Calculated properties

1. rhombohedral KNbO3 (R3m), -0.8% biaxial strain in the (0001) plane: PET-OMAD-S (machine-learned potential) (remark: without LO-TO splitting) highest-frequency Γ mode without LO–TO splitting 561 cm-1 [experiment: unstrained KNbO3 (R3m): highest zone-centre phonon = 600 cm⁻¹ (A1(TO) frequency)]